DFT results

formula  symmetry  system  functional  remark  result  measured
purple plague (AuAl2)  Fm-3m  -1.2% biaxial strain in the (001) plane  GGA-PBEsol  -  lowest q = 0 optical phonon frequency ν_opt (minus sign if imaginary) 230.7 cm⁻¹  -
CoMg  Pm-3m  -  optPBE-vdW  -  E_form 0.18 eV per atom  -
LaPtN  P4_2/mmc  -  r²SCAN  -  density of states within about 0.2 eV of the Fermi energy 0.422 states/eV per atom; Drude ħω_p (rms average over x, y and z) 1.843 eV; basal-plane Drude plasma energy ħω_p 1.910 eV; Drude plasma energy ħω_p along the c axis 1.699 eV; direction-averaged ρλ 45.08 10⁻¹⁶ Ω m²; in-plane ρλ product 39.03 10⁻¹⁶ Ω m²  -
Ca6Mg3AgAu2  Cmmm  -  DFT-LDA  -  E_form -0.38 eV per atom  -
ordered In0.75Ga0.25As0.5P0.5  Pmm2  -  PET-OMAD-S (machine-learned potential)  -  atomic volume 25.3 Å3/atom  -
NaMgAu2In2  P-3m1  -  HSE  -  lowest q = 0 optical phonon frequency ν_opt (minus sign if imaginary) 41.79 cm⁻¹  -
Rb2AgRhH6  P-3m1  -1.5% biaxial strain in the (0001) plane  mBEEF  -  atomic volume 16.4 Å3/atom  -
ordered BaZnSi0.5Ge0.5  P-6m2  -  mBEEF  -  E_form -0.47 eV per atom  -
TaTi5C3N3  P4mm  -  r2SCAN+SOC  -  density of states within about 0.4 eV of the Fermi energy 0.321 states/eV per atom  -
Mg3HfTi2N6  C2/m  -  LAK  -  computed band-gap energy 1.15 eV  -
LaBrI2  Cmcm  -3% biaxial strain in the (010) plane  r2SCAN+D3(BJ)  -  atomic volume 35.8 Å3/atom  -
CaMgZn2Al  I-4m2  +0.75% biaxial strain in the (001) plane  SOGGA  -  density of states within about 0.2 eV of the Fermi energy 0.486 states/eV per atom; E(ε) − E(0) 0.479 meV/atom; avg. in-plane stress (+ = tension) 0.594 GPa  -
Heusler MnNi2Al  -  -  r²SCAN  without LO-TO splitting  highest-frequency Γ mode without LO–TO splitting 321 cm⁻¹  -
Mn2CoRu3Sn2  Fmmm  -  GGA-PBEsol  -  atomic volume 14.3 Å3/atom  -
Cu3BiSe4  I-42m  -  GGA-PBEsol  -  E_form -0.15 eV per atom  -
wurtzite AlP  P6_3mc  -1.6% biaxial strain in the (0001) plane  HSE  doubtful: the k-points may have missed a band edge, or a crossing of bands  computed band-gap energy 2.73 eV  unstrained AlP (F-43m): band gap = 2.45 eV (300 K)
ordered Sr0.5Ca0.5BiO3  R3  -2.25% biaxial strain in the (10-10) plane  r²SCAN  -  static k value 22.0  -
Mg5ZnS2Te4  Cm  -  HISS  -  bulk elastic modulus 46 GPa  -
SnBr2I2  C2/c  -  rVV10  doubtful  hole effective mass (harmonic mean over directions) 1.604 mₑ  -
ordered BaS0.5Te0.5  R3m  -  HSE  -  atomic volume 37.9 Å3/atom  -
PCl3  P63  at 0.5 GPa  PET-MAD-S 1.6+D3(BJ) (machine-learned potential)  -  atomic volume 27.7 Å3/atom  -
CoPdGe4  R-3m  -  HSE  -  atomic volume 16.1 Å3/atom  -
BaPdCdGa  R3m  -  r2SCAN+SOC  -  atomic volume 26.5 Å3/atom  -
VRuIrGa  F-43m  at 3 GPa  r2SCAN+rVV10  -  density of states within about 0.2 eV of the Fermi energy 0.667 states/eV per atom; ⟨v_F⟩ 1.809 10⁵ m/s; near-E_F spin polarization 97.15 %; highest spin magnetic moment among all atomic sites 1.063 μ_B  -
BeO  F-43m  -  HSE06+BSE  -  binding energy of the lowest zero-momentum exciton 0.631 eV; index of refraction n at a wavelength of 589 nm accounting for electron-hole attraction 1.726  BeO (hexagonal, P63mc): refractive index = 1.72 (at 589 nm); BeO (wurtzite, P63mc): exciton binding energy = 175 meV
SrBe2As2  I4/mmm  -  GGA-PBEsol  -  E_form -0.62 eV per atom  -
AlN  P42/mnm  at 12 GPa  MEAM (force field)  doubtful: it relaxed to a cell whose proportions differ from the given one's by over 8%  atomic volume 10.2 Å3/atom  AlN (P63mc) at ambient pressure: volume = 10.43 Å³/atom (diffraction)
Mo2PtNi  Pmm2  -  HSE  -  lowest q = 0 optical phonon frequency ν_opt (minus sign if imaginary) 109.8 cm⁻¹  -
MgSnZn2Te4  I-4  -  r²SCAN  doubtful  effective mass of electrons 0.57 mₑ  -
LaHgHfAs3  P21/m  -  MACE-MPA-0 (machine-learned potential)  -  E_form -0.79 eV per atom  -
TiAu5  Cmmm  at 10 GPa  GGA-PBEsol  without LO-TO splitting  highest-frequency Γ mode without LO–TO splitting 231 cm⁻¹  -
ordered TlO3Br0.5Cl0.5  R3m  -  r²SCAN  -  atomic volume 17.5 Å3/atom  -